Crystal; Space group; Case; expt.; Functional; Remark; Result
ordered Hg0.5Zn0.5Se; Pna21, orthorhombic; -; -; HSE06 hybrid DFT; -; average electron effective mass 0.08 m₀
BaRu2GeAs; I4mm; -; -; DFT (PBEsol); -; "frequency of the lowest Γ-point optical mode (negative values denote imaginary frequencies) 98.88 1/cm; phonon-limited in-plane resistivity ρ_ab at 300 K 29.77 μΩ·cm; phonon resistivity ρ_ph parallel to c at T = 300 K 14.31 μΩ·cm; electron-phonon coupling parameter 0.237; mean free path of electrons at 300 K 9.689 nm"
Li2PbGeSe4; I-42m, tetragonal; -; -; PET-OMat-S (machine-learned potential); -; frequency of the lowest Γ-point optical mode (negative values denote imaginary frequencies) -25.43 1/cm
SrSc2HfO6; R-3, rhombohedral; -; -; QSGW; -; calculated band-gap energy 7.7 eV
Rh5Pb; P2/m, monoclinic; -; -; DFT (PBEsol); doubtful: it relaxed to a cell whose proportions differ from the given one's by over 8%; "density of electronic states g(E) within roughly 0.4 eV on either side of the Fermi level 1.283 states/eV per atom; largest normal-mode wavenumber at the simulation cell's Brillouin-zone center 225.3 1/cm"
Cu2ZnSnSeTe3; Cm, monoclinic; -; -; DFT (PBEsol); without LO-TO splitting; maximum zone-center phonon frequency (no LO-TO splitting) 204 1/cm
W2O2ClF5; C2/m; -; -; MACE-MPA-0 (machine-learned potential); doubtful: it includes the strain energy of another functional's geometry; E_mix (ref. WOF3 and WOCl3, both Cmcm) 63.95 meV per atom
Cs2AlH5; P4/mmm, tetragonal; -; -; DFT (PBEsol); -; "frequency of the lowest Γ-point optical mode (negative values denote imaginary frequencies) 54.50 1/cm; average electronic part of the relative permittivity 3.426; isotropically averaged refractive index n(λ → ∞) 1.851; optical birefringence (extraordinary minus ordinary) 0.143"
ScMn3Pb2; P-3m1, trigonal; -; -; DFT (PBEsol); not the ground state; "density of electronic states g(E) within roughly 0.4 eV on either side of the Fermi level 0.928 states/eV per atom; spin polarization near E_F 4.48 %; modulus of rigidity (Hill average) 31.38 GPa; Young's modulus E in the Hill approximation 84.34 GPa; largest normal-mode wavenumber at the simulation cell's Brillouin-zone center 253.6 1/cm; maximum local spin moment 2.277 μB"
zincblende Si0.5Ge0.5; F-43m, cubic; +2.25% uniaxial strain along [110], other dimensions held; -; HSE06 hybrid DFT; -; calculated lowest direct bandgap 2.236 eV
hexagonal-diamond Ge; P63/mmc; -; Ge (Fd-3m): volume = 22.63 Å³/atom (298 K, diffraction); AM05; -; average volume per atom 23 A^3/atom
TiWCoPt; Pmmm; -; -; SevenNet-l3i5 (machine-learned potential); doubtful: it relaxed to a cell whose proportions differ from the given one's by over 8%; average volume per atom 14 A^3/atom
boron triiodide (BI3); P63/m, hexagonal; at 6 GPa; -; HSE06+D3; without LO-TO splitting; maximum zone-center phonon frequency (no LO-TO splitting) 736 1/cm
orthorhombic lanthanum tantalate; -; -3.6% biaxial strain in the (010) plane; -; PET-MAD-S 1.6 (machine-learned potential); -; "E(ε) − E(0) 45.37 meV per atom; half-trace of the in-plane stress tensor (compression negative) -15.43 GPa"
LiGe2H3O5; P1; -; -; DFT (PBEsol); -; "frequency of the lowest Γ-point optical mode (negative values denote imaginary frequencies) 54.59 1/cm; average electronic part of the relative permittivity 3.039; isotropically averaged refractive index n(λ → ∞) 1.743"
Cd2Hg3Te5; R3m; -1% biaxial strain in the (0001) plane; -; Stillinger-Weber (force field); -; "E(ε) − E(0) 1.564 meV per atom; half-trace of the in-plane stress tensor (compression negative) -0.739 GPa"
ZrRhPdAu; Pmmm, orthorhombic; -; -; PBEsol+DMFT; -; "maximum PM-phase persistent d-shell moment 0.003 μB; maximum equal-time d-shell moment 1.175 μB; m*/m_band 1.016"
Ta3NbPt4; Fmm2; -; -; DFT (PBEsol); -; "density of electronic states g(E) within roughly 0.4 eV on either side of the Fermi level 0.759 states/eV per atom; modulus of rigidity (Hill average) 122.6 GPa; Young's modulus E in the Hill approximation 318.8 GPa; largest normal-mode wavenumber at the simulation cell's Brillouin-zone center 231.7 1/cm; E_mix (ref. NbPt and TaPt, both Pmma) -2.470 meV per atom; Poisson's ratio (Voigt–Reuss–Hill average) 0.300"
HfSnO4; I-4m2, tetragonal; -; -; vdW-DF3-opt2; -; calculated band-gap energy 3.0 eV
YAuIn; P-62m, hexagonal; -; -; r2SCAN meta-GGA; -; density of electronic states g(E) within roughly 0.2 eV on either side of the Fermi level 0.333 states/eV per atom
Au2In3; P-3m1, trigonal; on the lattice of Ir2In3; -; HSE06 hybrid DFT; -; calculated band-gap energy 0.0 eV
CaCuAs; P63/mmc; -; -; r2SCAN meta-GGA; without LO-TO splitting; maximum zone-center phonon frequency (no LO-TO splitting) 250 1/cm
SiGeSe4O12; P-1, triclinic; -; -; HSE06 hybrid DFT; -; calculated band-gap energy 6.2 eV
Mg5ZnS3Se3; R3, rhombohedral; -; -; MACE-MPA-0 (machine-learned potential); -; average volume per atom 25 A^3/atom